1. orthorhombic magnesium orthogermanate (Mg₂GeO₄) [Imma, #74], uniaxial strain ∥ [001]: +1%: r²SCAN (remark: without LO-TO splitting) highest optical phonon frequency at Γ 798 cm-1 [experiment: unstrained Mg2GeO4 (Fd-3m): highest zone-centre phonon 777 cm⁻¹ (powder, Raman)]
2. tetragonal MoPt₄W [P4/mmm, #123], uniaxial strain ∥ [001]: +1.6%: HSE average volume per atom 15.2 Å3/atom